At the HSE06 level, Ti2NbMo5 (I4/mmm) shows a calculated energy band gap of 0.00 eV.
Measurements on LuVO4 (I41/amd) find an optical gap of 3.76 eV (at an unstated temperature, by optical absorption, on a single crystal). At the MVS level, scheelite lutetium vanadate shows a calculated energy band gap of 3.14 eV.
At the PBEsol+DMFT level, a (010) film of Ti4In (about 8 Å thick ({001} on the underlying tetragonal axes)) shows a calculated energy band gap of 0.00 eV.
According to HISS, the (001) surface plane of AlGa2InO6 (C2/c, no. 15) (film 5.2 angstroms in thickness) has a calculated energy band gap of 4.36 eV.
According to HSE06, a slab cut parallel to the (100) plane of CuIn2Pd8 (with a thickness of about 13 Å, orientation given in the ordered crystal's own axes) has a calculated energy band gap of 0.00 eV.
At the DD-r2SCANH level, In2AlGaO6 (Cm) shows a calculated energy band gap of 4.75 eV.
According to HSE06, the (001) surface plane of RhTi3 (Cmcm, no. 63) (film 4.4 angstroms in thickness) has a calculated energy band gap of 0.00 eV.
When Ni3Sn (P63/mmc) is measured, the band gap is 0 eV (a metal, no gap). According to r2SCAN-L, Ni3Sn (Pmmn, no. 59) has a calculated energy band gap of 0.00 eV.
As measured, bulk AlP (phase not stated) has a band gap of 2.5 eV (indirect, at low temperature). According to HSE06, the (11-20) surface plane of NiAs-type aluminum monophosphide (film 10.7 angstroms in thickness) has a calculated energy band gap of 0.00 eV.
Measurements on bulk Au3Cu (ordered L1_2, Pm-3m) find a band gap of 0 eV (metallic, no gap). At the HSE06 level, the (11-20) surface of Au3Cu (R-3m) (7.1 Å film) shows a calculated energy band gap of 0.00 eV.
According to HSE06+D3(BJ), a 2D form of MoSe4Ta (Cm, no. 8) (1-layer slab) has a calculated energy band gap of 0.56 eV.
At the PBEsol+DMFT level, WMo2O8 (P-3m1) shows a calculated energy band gap of 0.00 eV.
According to HSEsol, a slab cut parallel to the (110) plane of CdSb2Sn (approx. thickness 14 Å, Bi instead of the outermost Sb) has a calculated energy band gap of 0.57 eV.
In experiments on bulk Se0.5Te0.5 (alloy, P3121), the optical gap is 0.75 eV (approximate, nominal composition, optical absorption). At the r2SCAN level, the (001) surface of TeSe (P212121) (16.8 Å film) shows a calculated energy band gap of 0.64 eV.
According to WC, the (100) surface plane of Ag7In3 (C2/m, no. 12) (film 7.3 angstroms in thickness) has a calculated energy band gap of 0.00 eV.
At the HSE06 level, SSe3Si4 (P1, no. 1) shows a calculated energy band gap of 1.00 eV.
At the HSE06 level, Ag2ZnSiO4 (Pc) shows a calculated energy band gap of 2.24 eV.
At the HSE06 level, In3NSb2 (I-4m2, no. 119) shows a calculated energy band gap of 0.00 eV.
According to optB88-vdW, the (100) surface of Ti2Pd2Ag (P4/mbm) (14.8 Å film) has a calculated energy band gap of 0.00 eV.
At the r2SCAN+rVV10 level, the (10-10) surface plane of As2CoMo (P63/mmc, no. 194) (film 11.8 angstroms in thickness) shows a calculated energy band gap of 0.00 eV.
According to HSE12, CrGe2 (Pnma) has a calculated energy band gap of 0.00 eV.
According to HSE06, the (010) surface of In2TiF6 (C2/m) (3.8 Å film) has a calculated energy band gap of 3.63 eV.
At the r2SCAN level, the (11-20) surface of HfTi3Bi2P2 (P3m1) (9.2 Å film) shows a calculated energy band gap of 0.00 eV.
In the lab, bulk MgSnN2 (alloy, Fm-3m) shows a band gap of 2.3 eV. At the PBEsol level, the (110) surface of MgSnN2 (I-42d) (6.8 Å film) shows a calculated energy band gap of 0.81 eV.